Computed values

1. KTaO3 [Pm-3m], +0.5% biaxial strain in the (110) plane: DFT-PBEsol elastic strain energy 0.692 meV per atom, average of the two in-plane principal stresses (tension taken as positive) 1.988 GPa
2. wurtzite zinc monoxide [P6₃mc, No. 186], (101̄0) in-plane biaxial strain of -2.4%: PET-OMat-S+D3(BJ) (machine-learned potential) volume 11.9 Å³/atom [experiment: unstrained ZnO (P63mc): volume 11.90 Å³/atom (293 K, diffraction)]
3. orthorhombic InAuMg₂S₄ [Pmm2, No. 25]: PBE0 (remark: doubtful: it includes the strain energy of another functional's geometry) relative energy E_rel (reference: I4̄2m ordering) 47.33 meV per atom
4. double perovskite tricalcium tungstate, pressure: 4.5 GPa: RS-DDH calculated bandgap 5.36 eV [experiment: Ca3WO6 (P21/c) at ambient pressure: band gap 3.6 eV (powder, diffuse reflectance)]
5. cubic potassium metaniobate (KNbO₃) [Pm3̄m, No. 221]: hybrid DFT (HSE06) volume 12.6 Å³/atom [experiment: KNbO3 (P4mm): volume 12.98 Å³/atom (diffraction)]
6. BaSn2O3 [C2/c], at 1 GPa: MACE-MPA-0 (machine-learned potential) volume 21.5 Å³/atom
7. orthorhombic MnMg₃O₄ [Pmmm, No. 47], (010) in-plane biaxial strain of +1.6%: LDA+U largest local spin magnetic moment μ_spin 4.559 μB
8. trigonal WZrSrO₆ [P312, No. 149]: DFT (r2SCAN) calculated bandgap 3.93 eV